DFT results

HSE06@PBE predicts that a sheet of InSe (R3m) (2 layers) has a theoretical bandgap of 1.68 eV. As measured, InSe (rhombohedral gamma, R3m) has a band gap of 1.34 eV (few layers, 12 nm, photoluminescence). GGA-PBEsol predicts that the (001) surface of MnP-type NiSi (No. 62) (5.5 Å thick layer) has an avg. NN distance rNN of 2.218 angstrom, a film thickness t from the outermost nuclear positions of 3.823 angstrom and a separation of the closest pair of atoms of 2.193 angstrom. r²SCAN gives the (11-20) surface of GaAlNP (P3m1) (7.0 Å film) an electron affinity (EA) of 4.08 eV. LDA predicts that a neutral Cd-on-S antisite in stannite Cu2CdSnS4 (I-42m) (32-atom cell, from the pure elements) (remark: doubtful: it includes the strain energy of another functional's geometry) has an E_f of 2.52 eV. r²SCAN+rVV10 predicts that a neutral S vacancy (next to 3 Mo) in TiMoS4 (P-6m2) (24-atom cell) has a DOS within ~0.4 eV of EF of 0.287 states/eV per atom. GGA-PBE predicts that ordered CdIn1.5Ga0.5O4 (No. 166) has a volume per atom of 13.8 A^3/atom. GGA-PBE gives HfZrTi6N8 (P2/m) an E_form of -1.71 eV atom⁻¹. GGA-PBEsol gives rock-salt LuS (Fm-3m) a volume per atom of 18.7 A^3/atom. Measurements on it find a volume of 18.82 Å³/atom (diffraction). r²SCAN+D3(BJ) predicts that a neutral O interstitial in CdCl2-type CdBr2 (R-3m) (36-atom cell, Br-rich) (remark: doubtful: it includes the strain energy of another functional's geometry) has an E_f of 0.72 eV. GGA-PBE gives a (010) film of Ni4GeSi (about 10 Å thick (on the ordered crystal's own axes)) a DOS within ~0.2 eV of EF of 0.625 states/eV per atom. GGA-PBE predicts that LaMg3 (No. 225) has a DOS within ~0.2 eV of EF of 0.483 states/eV per atom and an average Fermi velocity of 5.835 10⁵ m/s. BLYP predicts that a neutral single vacancy (VTi) in fcc Ti (27 atoms per supercell, pure elements as reference) (remark: doubtful: it includes the strain energy of another functional's geometry) has an E_f of 1.46 eV. Experimentally, Ti (P63/mmc) has a vacancy formation energy of 1.27 eV. r²SCAN predicts that a sheet of WS2 (No. 194) (layer count 3) has an electron affinity (EA) of 4.05 eV. In the lab, WS2 (R3m) shows an electron affinity of 3.62 eV (film, 1 layer, inverse photoemission with UPS). GGA-PBEsol predicts that the (010) surface of ZrGeO4 (No. 65) (10.0 Å thick layer) has a surface energy per unit area of 1.28 J m-2. GGA-PBEsol predicts that a neutral Se-site vacancy (VSe) (site 1 of 2) in Pt2NaSe3 (No. 186) (24 atoms per supercell, pure elements as reference) has an E_f of 2.73 eV. GGA-PBEsol predicts that the (110) surface of CoAgAl2 (P4/mmm) (6.0 Å film) has a surface energy per unit area of 1.67 J m-2. PBE+D3(BJ) gives the (11-20) surface of wurtzite ZnTe (No. 186) (8.5 Å thick layer) a VBM depth below vacuum of 5.07 eV. In experiments on ZnTe (phase not stated), the ionisation energy is 5.76 eV (photothreshold). HSE06@PBE gives the (010) surface of Bi2Se3 (Pnma) (8.2 Å film) a theoretical bandgap of 1.81 eV. Experimentally, bulk Bi2Se3 (R-3m) has a band gap of 0.3 eV (298 K). HSEsol predicts that ordered Mg0.75Zn0.25Te0.5Se0.5 (No. 65) has a theoretical bandgap of 0.40 eV. GGA-PBE gives the (11-20) surface of In (No. 166) (9.0 Å thick layer) an avg. NN distance rNN of 3.172 angstrom, a film thickness t from the outermost nuclear positions of 6.586 angstrom and a separation of the closest pair of atoms of 3.162 angstrom. HSE06 gives Se on the P site (SeP) in Mg3P2 (No. 224) (doped with 6.25% selenium) a theoretical max. energy gap near EF of 1.569 eV and a theoretical gap between the highest occupied and lowest unoccupied levels of 0.000 eV. In experiments on undoped Mg3P2 (Ia-3), the band gap is 1.6 eV (approximate value). LDA gives 4H-Cu a DOS within ~0.4 eV of EF of 0.284 states/eV per atom. GGA-PBEsol predicts that a neutral N-site vacancy (VN) (site 2 of 2) in Zr5CN4 (No. 166) (30 atoms per supercell) has a DOS within ~0.4 eV of EF of 0.306 states/eV per atom. r²SCAN gives zinc-blende GeC (F-43m) a volume per atom of 11.9 A^3/atom.